Simulation summary

| compound | symmetry | system | theory | remark | result | measured |
|---|---|---|---|---|---|---|
| ZrW3S7Se | P3m1 | - | HISS | - | calculated energy gap 0.0 eV | - |
| gamma-CuI | F-43m | - | PBEsol | - | cell volume per atom 26 Å³ per atom | volume 27.74 Å³/atom (diffraction) |
| Ga2CO | P-4m2 | - | HSE06 | doubtful: it includes the strain energy of another functional's geometry | formation energy from the elements -0.6 eV/atom | - |
| trigonal LiOsF6 | #149 | - | HSE06 | - | cell volume per atom 13 Å³ per atom | - |
| hexagonal C6N6O3 | #176 | at a pressure of 1 GPa | rVV10 | - | calculated Eg (direct) 2.035 eV | - |
| orthorhombic CdSnAsSb | #24 | - | r2SCAN+SOC | - | formation energy from the elements -0.1 eV/atom | - |
| monoclinic InAl2GaN2Sb2 | #6 | - | HSE06 | - | D(E) averaged from about 0.2 eV below to about 0.2 eV above EF 0.112 states/eV per atom; isotropic shear modulus μ (Hill approximation) 37.83 GPa; VRH-averaged elastic modulus E 99.09 GPa; Poisson's ratio from the Hill-averaged bulk and shear moduli 0.310; polycrystalline P-wave velocity 5.033 km s⁻¹; polycrystalline transverse sound velocity 2.642 km s⁻¹ | - |
| trigonal Ta2ZrSi2C5 | #156 | lattice fixed to that of Ta2TiSi2C5 | PET-MAD-S 1.6 (machine-learned potential) | without LO-TO splitting | ω_max(Γ) 865 cm^-1 | - |